First-principles data

With DFT (PBEsol), we obtain for the Cu_Ni defect in NiCsCl3 in P63/mmc (12.5% Cu doping) (remark: doubtful) a calculated widest gap in the density of states around E_F of 0.869 eV. In the lab, undoped NiCsCl3 (P63/mmc) shows an optical gap of 3.51 eV (powder, diffuse reflectance).
With SevenNet-l3i5 (machine-learned potential), we obtain for Ni5CoPt8Fe2 in I-42m an ω_max(Γ) of the simulation cell of 251.1 1/cm and a mixing enthalpy with respect to P-4m2 FePt4Ni3 and P-4m2 FePt4Co3 of -11.99 meV/atom.
Calculations on VTa2C3(010) in Immm (6.5 Å thin film) with DFT (PBE) (remark: doubtful) yield a density of electronic states g(E) within roughly 0.2 eV on either side of the Fermi level of 0.457 states/eV per atom.
With DFT (PBE), we obtain for a slab model of the (001) surface of SnZnO3 (slab thickness of about 12 Å) an electron affinity (EA) of 6.4 eV.
With SevenNet-0+D3(BJ) (machine-learned potential), we obtain for GaIn4As2Sb3 in Cm a B_0 of 45 GPa.
Calculations on LiNaGeTeO6 in R3 with MACE-MPA-0 (machine-learned potential) yield a formation energy from the elements of -1.7 eV atom⁻¹.
Calculations on CrAgS2 in R3m with DFT (PBE) yield a unit-cell parameter a of 3.548 Å, a lattice parameter c of 20.38 Å, a theoretical density of 5.021 g/cm³, a ⟨d_NN⟩ of 2.416 Å and a shortest interatomic contact of 2.393 Å. Experiment gives it a = 3.498, c = 20.537 Å (rhombohedral, 300 K, hexagonal setting, neutron powder diffraction).
With DFT (PBE), we obtain for ZnCdMg2Te4 in Cm a unit-cell parameter a of 16.90 Å, a b-axis length of 4.555 Å and a lattice parameter c of 7.903 Å.
With DFT-LDA, we obtain for ZnHgCdMgTe4 in I-4 a formation energy from the elements of -0.4 eV atom⁻¹.
With DFT (PBEsol), we obtain for MnV(110) in Pm-3m (4.0 Å thin film) (remark: doubtful) an electron work function of 4.7 eV.
With revPBE, we obtain for ZnCd3Mg2O6 in C2/m a mixing enthalpy with respect to C2/m Mg5ZnO6 and C2/m Cd5ZnO6 of 27.38 meV/atom.
With DFT (PBE), we obtain for the Sn_Ga defect (site 4 of 4) in Ga4PAs3 in R3m (-0.5% (0001) biaxial strain ({111} of the parent cubic lattice), 1 out of 16 replaced) a unit-cell parameter a of 4.001 Å, a lattice parameter c of 39.98 Å, an average bond length at the dopant site (4 nearest neighbors) of 2.601 Å and a per-atom volume change ΔV/V_0 of 1.383 %.
Calculations on Tl4Br3Cl in Pm-3m with DFT (PBEsol) yield a volume of 34 Å³/atom.
Calculations on rock-salt PbSe(001) (9.4 Å thin film) with HSE06 hybrid DFT yield an ionisation energy of 4.8 eV.
With PET-OMAD-S (machine-learned potential), we obtain for the Va_Te[0] defect in Zr2S3Te in P3m1 (24-site supercell, all Δμ = 0 relative to the elemental phases) (remark: doubtful: it includes the strain energy of another functional's geometry) an energy of formation of 2.2 eV.
Calculations on vacancy-ordered double perovskite PtK2Br6 with HSE06 hybrid DFT yield a calculated widest gap in the density of states around E_F of 1.875 eV and a calculated electronic gap between occupied and empty levels of 1.875 eV.
Calculations on PtAg in P4/mmm with DFT (PBE) yield a polycrystalline shear modulus in the Voigt-Reuss-Hill approximation of 41.09 GPa, a Young's modulus E in the Hill approximation of 113.3 GPa, a polycrystalline Poisson's ratio ν (Hill average) of 0.379, a polycrystalline P-wave velocity of 3.730 km s⁻¹, a v_t (polycrystal) of 1.644 km s⁻¹ and a Debye temperature (elastic) of 216.8 K.
Calculations on NbTa2Si6(001) in C222 (13.2 Å thin film) with DFT (PBE) yield an electron work function of 4.2 eV.
With HSE06@PBE, we obtain for Cd5S3Se2 in Cm a calculated widest gap in the density of states around E_F of 1.436 eV and a calculated electronic gap between occupied and empty levels of 1.436 eV.
Calculations on the Va_Ga[0] defect (site 2 of 6) in Ga6N5P in Cm (24-site supercell, all Δμ = 0 relative to the elemental phases) with MACE-MPA-0+D3(BJ) (machine-learned potential) yield an energy of formation of 4.8 eV.
With DFT-LDA, we obtain for the As_S defect in Cd3S2Se in P-3m1 (substituted fraction x = 1/8) (remark: doubtful: it includes the strain energy of another functional's geometry) a ΔE_sub of 1.9 eV.
Calculations on the Sb_S defect in Cd2STe in P3m1 ((0001) biaxial strain ε_∥ = +3% (ordered-cell indexing), 25% Sb) with DFT (PBEsol) yield a unit-cell parameter a of 4.477 Å, a lattice parameter c of 7.066 Å, an average bond length at the dopant site (4 nearest neighbors) of 2.772 Å and a per-atom volume change ΔV/V_0 of 1.514 %.
Calculations on the Va_Co[0] defect in Co4ZrSc in F-43m (24-site supercell) with DFT (PBEsol) yield a density of electronic states g(E) within roughly 0.4 eV on either side of the Fermi level of 1.232 states/eV per atom.
Calculations on HfO2(100) in Pca21 (10.4 Å thin film) with PBE0@PBE yield an ionisation energy of 8.8 eV.